{"compound": "tetragonal TiAgSi2", "space_group": "P4/nmm, No. 129", "method": "OFR2", "volume [Å³ per atom]": 15}
{"compound": "URuB4", "space_group": "Cmmm", "method": "r2SCAN+rVV10", "volume [Å³ per atom]": 10}
{"compound": "cubic Tl4MoS4", "space_group": "P-43m, No. 215", "method": "GGA-PBEsol", "formation energy [eV per atom]": -0.3}
{"compound": "PbCdSe2", "space_group": "P63mc", "method": "HSE", "computed band gap [eV]": 1.6}
{"compound": "orthorhombic lead(II) oxide", "system": "at 4 GPa", "method": "r2SCAN+rVV10", "longest distance from Pb to its first shell of neighbours [Å]": 2.452, "change in volume [%]": -9.595}
{"compound": "bct tin", "space_group": "I4/mmm, No. 139", "method": "GGA-PBEsol", "volume [Å³ per atom]": 26, "observed": "volume = 29.51 Å³/atom (diffraction)"}
{"compound": "HfZrTaSe6", "space_group": "Cm", "method": "vdW-DF-C09", "remark": "doubtful: it includes the strain energy of another functional's geometry", "formation energy [eV per atom]": -1.2}
{"compound": "Cs4Pd2Te3Se", "space_group": "Cmc21", "system": "Cm order with 50% unlike pairs", "method": "optB88-vdW", "remark": "doubtful: it includes the strain energy of another functional's geometry", "formation energy [eV per atom]": -0.9}
{"compound": "monoclinic POF", "space_group": "P21, No. 4", "method": "r2SCAN+D3(BJ)", "computed smallest direct gap [eV]": 4.304}
{"compound": "hexagonal tantalum carbide", "space_group": "P-62m, No. 189", "system": "-2% biaxial strain in the (10-10) plane", "method": "r²SCAN", "volume [Å³ per atom]": 12, "observed": "unstrained TaC (Fm-3m): volume = 11.04 Å³/atom (diffraction)"}
{"compound": "trigonal ZrAs2O6F2", "space_group": "P-3m1, No. 164", "system": "-1.2% uniaxial strain along [0001]", "method": "r2SCAN+D3(BJ)", "remark": "doubtful: it relaxed to a cell whose proportions differ from the given one's by over 8%", "computed band gap [eV]": 4.4}
{"compound": "hexagonal SiHBr3", "space_group": "P63, No. 173", "system": "at 4 GPa", "method": "rVV10", "lowest optical phonon at the zone centre (negative if imaginary) [cm⁻¹]": 58.75}